Simulation summary

- cubic CoRu2Sb (#225), (111)-plane biaxial strain: +3%, cell clamped out of plane: SevenNet-l3i5 (machine-learned potential) strain energy Es 38.32 meV per atom, mean in-plane stress σ∥ (positive = tensile) 12.73 GPa
- GeS2 (P42/nmc): HSE06+D3 a-axis length 3.471 Å, length of lattice vector c 11.45 Å, ρ 3.291 g/cm³, mean nearest-neighbour (NN) spacing 2.229 Å, minimum first-shell distance around S 2.229 Å, maximum distance from S to its first-shell neighbors 2.229 Å; vs lab value: a = 3.469, c = 10.975 Å (powder, Rietveld refinement); GeS2 (orthorhombic, Fdd2): density 2.94 g/cm³ (single crystal)
- monoclinic Al2Ga2STe5 (#8): SG4 (remark: doubtful: the gap is so narrow that the bands may be crossed or inverted) calculated E_gap 0.0 eV
- orthorhombic Zr2Ru3CoSi2Ge (#38): HSEsol atomic volume 15 Å³ per atom
- hexagonal V2MoS4Se2 (#187), in the W2MoS4Se2 lattice: TASK total magnetic moment per atom 0.2 μB/atom
- rhombohedral UCdO4 (#166), +1.5% (0001) biaxial strain: r²SCAN a-axis length 3.909 Å, length of lattice vector c 17.29 Å, ρ 9.023 g/cm³, mean nearest-neighbour (NN) spacing 2.152 Å, minimum first-shell distance around U 1.968 Å, maximum distance from U to its first-shell neighbors 2.312 Å; vs lab value: unstrained UCdO4 (α, R-3m): a = 3.864, c = 17.46 Å (powder diffraction)
- tetragonal MgCdZn2Se4 (#121): r²SCAN stiffness matrix element C33 78.98 GPa, stiffness matrix element C44 29.63 GPa, Poisson's ratio (Voigt–Reuss–Hill average) 0.331, polycrystalline longitudinal sound velocity 4.226 km s⁻¹, transverse elastic wave velocity in the polycrystal 2.123 km s⁻¹, Debye temperature ΘD from the average sound velocity 242.6 K
- orthorhombic Cu2GaAlSe4 (#39), (001)-plane biaxial strain: +3.6%, cell clamped out of plane: GGA-PBEsol strain energy Es 23.91 meV per atom, mean in-plane stress σ∥ (positive = tensile) 4.583 GPa